Computed values

Task: estimate the LDA result for Al5N3O3 [Pmm2].
Answer: calculated E_gap 3.3 eV

Task: estimate the r²SCAN+rVV10 result for Ag2CaSnSe4 [I-42m].
Answer: calculated E_gap 1.0 eV

Q: What does SOGGA give for CaPtCu2 [R3m] (on the lattice of CaNiCu2)?
A: The calculated E_gap is 0.0 eV.

Q: What does sX-LDA give for Ge2Si [I4_1/amd] ((110) in-plane biaxial strain of +1%)?
A: The calculated E_gap is 0.5 eV.

Q: What does HISS give for Ta2IrCo3 [R-3m]?
A: The calculated E_gap is 0.0 eV.

When unstrained MgSe (zinc blende, F-43m) is measured, the band gap is 4.05 eV (300 K).
Task: estimate the GW (G0W0@r²SCAN) result for B4 MgSe ((10-10) in-plane biaxial strain of -2.4%).
Answer: calculated E_gap 4.5 eV

Q: What does PBE0 give for hexagonal BaBr2 [P-62m] (+3% uniaxial strain along [1-100])?
A: The calculated E_gap is 5.6 eV.

Task: estimate the r²SCAN result for Zn2SnPbSb4 [I-4] (at 1.5 GPa).
Answer: calculated E_gap 0.0 eV

Q: What does r²SCAN give for Mg2ZnN2 [C2/m]?
A: The calculated E_gap is 1.1 eV.

Task: estimate the HSE06+D3(BJ) result for HfZrS4 [P2/m] (-0.8% biaxial strain in the (001) plane).
Answer: calculated E_gap 1.6 eV

Q: What does HSE give for LaCN2F [Cmcm]?
A: The calculated E_gap is 4.0 eV.

Task: estimate the B1WC result for Cu2HgTiS4 [I-42m].
Answer: calculated E_gap 1.4 eV

Task: estimate the HSE result for YInGe2O7 [C2].
Answer: calculated E_gap 4.8 eV

Experimentally, unstrained HfO2 (P21/c) has a band gap of 5.9 eV.
Q: What does r²SCAN0 give for ferroelectric orthorhombic HfO2 ((001) in-plane biaxial strain of -3%)?
A: The calculated E_gap is 7.1 eV.

In the lab, unstrained InSe (P-6m2) shows a band gap of 1.31 eV (4 K, near-band-edge photoluminescence peak).
Q: What does HSE06+D3 give for epsilon-InSe (uniaxial strain ∥ [11-20]: +1.5%)?
A: The calculated E_gap is 1.1 eV.

Q: What does HISS+SOC give for CdSn2Se2Te [P3m1] ((0001) plane strained biaxially by +3%, remaining dimensions unchanged)?
A: The calculated E_gap is 0.6 eV.

Q: What does HSE give for Mg2NbO3 [Immm] (on the lattice of Mg2VO3)?
A: The calculated E_gap is 0.0 eV.

In the lab, Ga3P2Sb (alloy, F-43m) shows a band gap of 1.7 eV (film, spectroscopic ellipsometry).
Q: What does r²SCAN give for Ga3P2Sb [I-4m2] (under an applied pressure of 3 GPa)?
A: The calculated E_gap is 0.9 eV.

Task: estimate the rev-vdW-DF2 result for BiTeF [P6_3mc].
Answer: calculated E_gap 1.2 eV

Task: estimate the LDA (VWN) result for Ta2Ti [I4/mmm].
Answer: calculated E_gap 0.0 eV

Q: What does r²SCAN+D3(BJ)-ATM+SOC give for Al2TeS4 [C2/m] (at the lattice parameters of Ga2TeS4)?
A: The calculated E_gap is 1.9 eV.

Q: What does r²SCAN+D3(BJ)-ATM give for Sc2C [P-3m1] (+0.5% biaxial strain in the (0001) plane)?
A: The calculated E_gap is 0.0 eV.

Task: estimate the HSE result for Al2TeSe4 [I4/m] ((001) plane strained biaxially by +2%, remaining dimensions unchanged).
Answer: calculated E_gap 2.3 eV

Q: What does evGW0@r²SCAN give for Cs2MnF2Cl4 [I4/mmm]?
A: The calculated E_gap is 4.6 eV.